- Zn2MgCaSe4 in Imm2: HSE06 volume 27.9 Å³ per atom
- perovskite CaRbH3: r²SCAN volume 18.5 Å³ per atom [lab value: volume = 18.80 Å³/atom (diffraction)]
- AlGaInTe4 in P-4, P-4 chemical order, 67% hetero-pairs: MACE-MPA-0 (machine-learned potential) (remark: doubtful) volume 33.8 Å³ per atom
- ZrCdAl2 in P4/mmm: r²SCAN volume 18.3 Å³ per atom